First-principles data

AgAlSiTe4 (I-4), +1.6% uniaxial strain along [001] by SCAN+rVV10 -> volume 30.3 Å³/atom
LaSn2TaO6 (R-3) by DFT-r2SCAN -> volume 15.4 Å³/atom
monoclinic Ba2Mg2PBiO (Cm) by SevenNet-0 (machine-learned potential) (remark: without LO-TO splitting) -> maximum zone-center phonon frequency (no LO-TO splitting) 554 1/cm
cubic Cu3Li (Pm-3m) by DFT (LDA) -> density of states within about 0.2 eV of the Fermi energy 0.301 states/eV per atom, Voigt–Reuss–Hill shear modulus 46.48 GPa, Young's modulus E in the Hill approximation 125.3 GPa, c11 158.6 GPa, c12 126.7 GPa, c44 91.58 GPa
trigonal Au3Cu2 (P-3m1), +3.6% uniaxial strain along [11-20] by MS2 -> calculated bandgap 0.00 eV
rhombohedral PbTl2Se2O8 (R-3m) by DFT (LDA) (remark: doubtful: it includes the strain energy of another functional's geometry) -> formation energy -1.09 eV per atom
C18H14O2Se2 (P-1) by HSE06+D3 -> volume 11.0 Å³/atom
BaVMnP2 (I-4m2) by DFT-PBEsol (remark: doubtful) -> calculated bandgap 0.00 eV
rhombohedral Ga5N2PAs2 (R3m) by DFT-r2SCAN -> formation energy -0.24 eV per atom
rhombohedral Mg2PbHg4Se7 (R3m) by DFT-r2SCAN -> formation energy -0.60 eV per atom
Zr3Ga5 (Pmmm) by SevenNet-l3i5 (machine-learned potential) (remark: doubtful: it relaxed to a cell whose proportions differ from the given one's by over 8%) -> Voigt–Reuss–Hill shear modulus 25.60 GPa, Young's modulus E in the Hill approximation 70.99 GPa, ν_H 0.387, longitudinal wave speed c_L in a polycrystal 4.441 km/s, transverse sound velocity v_t of the polycrystalline aggregate 1.909 km/s, Θ_D (elastic) 243.3 K
NaLi2MoO4 (I-42m) by LAK -> calculated bandgap 0.74 eV
Ir2Pt3Ni2 (R3m) by DFT-PBEsol -> density of states within about 0.2 eV of the Fermi energy 1.489 states/eV per atom, spin polarisation near the Fermi level -17.71 %, max. atomic spin moment m_s 0.599 Bohr magnetons
orthorhombic Pt5Cu (Cmmm) by SevenNet-l3i5 (machine-learned potential) -> bulk modulus B 221 GPa
orthorhombic ScAl4N5 (Immm) by DFT-r2SCAN -> electron effective mass m* 0.53 m_0
monoclinic Ni7Li3 (C2/m) by MACE-MPA-0 (machine-learned potential) -> Voigt–Reuss–Hill shear modulus 43.91 GPa, Young's modulus E in the Hill approximation 117.1 GPa, ν_H 0.333, longitudinal wave speed c_L in a polycrystal 5.213 km/s, transverse sound velocity v_t of the polycrystalline aggregate 2.606 km/s, Θ_D (elastic) 390.4 K
orthorhombic La2Co2O5 (Pbam) by PBEsol+DMFT -> largest screened d-shell local moment in the paramagnetic phase 2.779 Bohr magnetons, maximum instantaneous local moment of a d shell 2.831 Bohr magnetons
monoclinic CuAgSbO3 (Pc) by r2SCAN+D3(BJ) -> electron effective mass m* 2.12 m_0
monoclinic ZrTiTe4 (P2/m), +2.4% biaxial strain in the (100) plane by DFT (LDA) -> E_strain 7.981 meV atom⁻¹, mean biaxial stress (tension positive) 2.232 GPa
hexagonal Ca2In (P-62m) by r2SCAN+SOC -> formation energy -0.46 eV per atom
Cd5Cu (P4/mmm) by AM05 (remark: without LO-TO splitting) -> maximum zone-center phonon frequency (no LO-TO splitting) 171 1/cm
monoclinic CdHgZn2Te4 (Pm), +2.4% biaxial strain in the (001) plane by PBEsol+D3(BJ) (remark: doubtful: the gap is so narrow that the bands may be crossed or inverted) -> calculated bandgap 0.08 eV
Sc5Pt4Zn (P4/mmm) by DFT-r2SCAN -> a-axis length 3.363 angstrom, cell length c 15.81 angstrom, density ρ 9.939 g/cc, avg. NN distance r_NN 2.848 angstrom
tetragonal AgCu5P (P4/mmm) by PET-OMat-S (machine-learned potential) -> formation energy 0.02 eV per atom
Ag2HgSiSe3Te (Cm), +1.5% biaxial strain in the (010) plane by PET-OMat-S (machine-learned potential) -> volume 28.5 Å³/atom
trigonal Mg2PbCl6 (P-31m) by HSE06+BSE -> binding energy of the first direct exciton 0.877 eV, excitation energy of the lowest-lying bright excitonic state 4.384 eV, 589 nm refractive index with excitonic contributions included 2.137
tetragonal SmCoGe (P4/nmm) by PBEsol+DMFT -> largest screened d-shell local moment in the paramagnetic phase 0.270 Bohr magnetons, maximum instantaneous local moment of a d shell 1.437 Bohr magnetons, effective mass enhancement 1.304
PbGe3Te4 (R3m) by DFT-r2SCAN -> absorption edge at α = 10 μm⁻¹ 1.167 eV, R at 589 nm 53.90 %, real part of the complex refractive index at 589 nm 5.076, k (589 nm) 2.670, real part of the complex refractive index at 193 nm 0.811, k (193 nm) 1.900
trigonal VZrPtS6 (P3m1) by DFT (LDA) -> magnetization M 0.12 μB per atom
tetragonal Pt5AuP (P4/mmm) by AM05 -> density of states within about 0.2 eV of the Fermi energy 0.687 states/eV per atom
hexagonal-diamond Ge (P63/mmc) by PET-MAD-S 1.6 (machine-learned potential) -> volume 23.0 Å³/atom; vs expt.: Ge (Fd-3m): volume 22.64 Å³/atom (298 K, diffraction)
tetragonal CrAu2Ni (I-4m2), -3.6% uniaxial strain along [110], other dimensions held by DFT-PBEsol (remark: doubtful) -> E_strain 19.94 meV atom⁻¹